DFT results

compound  space group  case  theory  remark  result  experiment
LaF₂I  No. 166  -  CHGNet 0.3.0+D3(BJ) (machine-learned potential)  -  lowest optical phonon frequency at Γ (imaginary shown as negative) 31.55 1/cm  -
rock-salt MgTe  -  at 0.5 gigapascals  G0W0+BSE  -  index of refraction n at a wavelength of 589 nm accounting for electron-hole attraction 3.117  -
two-layer pseudowollastonite (CaSiO3)  C2/c  -1% biaxial strain in the (001) plane  r²SCAN  -  volume per atom 13.0 Å^3/atom  unstrained CaSiO3 (C2/c): volume = 13.27 Å³/atom (diffraction)
InAlB2N4  Pmm2  -  r²SCAN  -  effective mass of electrons 0.35 m_0  -
YAlO₃  No. 11  -  r²SCAN  -  enthalpy of formation -3.57 eV per atom  YAlO3 (perovskite, Pnma): formation enthalpy = -1813.4 kJ/mol (298 K)
Rh5Sn  Cmmm  -  r2SCAN+SOC  -  density of electronic states g(E) within roughly 0.2 eV on either side of the Fermi level 1.154 states/eV per atom  -
VRu2Si  P4/mmm  -  LDA  -  theoretical band gap 0.00 eV  -
MgAg₃  No. 139  -  HSE  -  theoretical band gap 0.00 eV  -
PbMgSSe  No. 12  -  GW (G0W0 from r2SCAN)  -  theoretical Eg (direct) 2.905 eV  -
NiAg₅  No. 65  +0.75% (001) biaxial strain  r2SCAN+SOC  -  density of electronic states g(E) within roughly 0.2 eV on either side of the Fermi level 0.358 states/eV per atom  -
InGa2N3  I-4m2  -  r²SCAN  -  volume per atom 12.7 Å^3/atom  -
B2 AuMg  Pm-3m  +0.75% biaxial strain in the (001) plane  r²SCAN  -  volume per atom 17.6 Å^3/atom  unstrained AuMg (Pm-3m): volume = 17.48 Å³/atom (diffraction)
LaAgGa₂  No. 166  -  PET-OMAD-S (machine-learned potential)  -  volume per atom 21.5 Å^3/atom  -
MgAgCuIn  No. 216  -  GGA-PBEsol  -  B0 88 GPa  -
YAuS₂  No. 166  -  PBEsol on HSE06 bands + SOC  -  isotropically averaged electron mobility μe at 300 K 34.65 cm2/V·s; mobility of electrons within the basal plane at T = 300 K 33.04 cm2/V·s; μe,∥c (300 K) 37.87 cm2/V·s; μp at 300 K (isotropic average) 66.05 cm2/V·s; mobility of holes parallel to the basal plane at T = 300 K 50.81 cm2/V·s; hole drift mobility μp (∥ c, T = 300 K) 96.54 cm2/V·s  -
BaCaMgTe₃  No. 63  +1.5% (100) biaxial strain  HSEsol  -  theoretical band gap 2.26 eV  -
Mg₃BeSeTe₃  No. 25  -  HSE  -  calculated density 3.918 g/cc; average nearest-neighbour interatomic distance 2.524 angstrom; a-axis lattice constant 4.288 angstrom; cell parameter along the b axis 8.644 angstrom; cell length c 6.217 angstrom; mean bond length between the Mg site and its 4 nearest neighbours 2.716 angstrom  -
YTeH  No. 187  -  GGA-PBEsol  -  enthalpy of formation -1.25 eV per atom  -
SnSi₂CGe₂  No. 44  -  r2SCAN+rVV10  -  density of electronic states g(E) within roughly 0.2 eV on either side of the Fermi level 0.189 states/eV per atom  -
Mg2CoO3  P-3m1  -  LDA  -  density of electronic states g(E) within roughly 0.4 eV on either side of the Fermi level 0.404 states/eV per atom; spin polarization near the Fermi level -99.32 %; maximum spin magnetic moment on a single atom 2.543 Bohr magnetons  -
TaMoN  No. 129  -  r²SCAN  -  enthalpy of formation -0.88 eV per atom  -
TiPtGe  No. 189  -  HSE12+SOC  -  theoretical band gap 0.00 eV  -
BaZnTe₂O₇  No. 40  -  HSE  -  volume per atom 14.3 Å^3/atom  volume = 14.12 Å³/atom (296 K, diffraction)
Sb₃PS₂Se₄  No. 8  -  LDA  doubtful: the cell and its end members may not have kept one structure  ΔE_mix vs. C2/m P₂SSe₂ and C2/m Sb₂SSe₂ 17.32 meV atom⁻¹  -
Ga  No. 63  at 9 gigapascals  HSE  without LO-TO splitting  top zone-centre optical mode 234 1/cm  Ga (Cmce) at ambient pressure: highest zone-centre phonon = 246 cm⁻¹ (Raman scattering)
Hf2V2CN3  Cmmm  -  r²SCAN  -  enthalpy of formation -1.34 eV per atom  -
Ga₃AlN₄  No. 156  -1.2% (0001) biaxial strain  vdW-DF3-opt2  -  E_strain 4.553 meV atom⁻¹; ⟨σ∥⟩ (tension positive) -5.349 GPa  -
4H-SiC  -  at 2.5 gigapascals  r²SCAN  -  Hill-averaged shear modulus GH 206.0 GPa; Young's modulus E in the Hill approximation 479.3 GPa; elastic stiffness constant C11 541.5 GPa; elastic stiffness constant C12 117.6 GPa; elastic stiffness constant C13 55.78 GPa  SiC (4-layer polytype, P63mc) at ambient pressure: Young's modulus = 440 GPa (ceramic, mixed 4H/6H, powder with 0.22 wt% O, 3.19 g/cm3); SiC (hexagonal (4H, 6H), P63mc) at ambient pressure: C11 = 502 GPa (single crystal, one value given for both 4H and 6H), C12 = 95 GPa (single crystal, one value given for both 4H and 6H), C13 = 56 GPa (single crystal, one value given for both 4H and 6H); SiC (α, P63mc) at ambient pressure: shear modulus = 177 GPa (ceramic, sintered)
MgCrO₄  No. 63  -  r²SCAN  without LO-TO splitting  top zone-centre optical mode 1034 1/cm  -
Be2Zn3Se3TeS  Cm  -  r²SCAN  -  orientationally averaged effective hole mass (harmonic average) 0.346 m_0  -
La₂CuAsS₅  No. 46  constrained to the La₂CuSbS₅ lattice  GGA-PBEsol  -  theoretical band gap 1.19 eV  -
Be₂Zn₂TeSe₃  No. 5  -  HSE  -  enthalpy of formation -0.79 eV per atom  -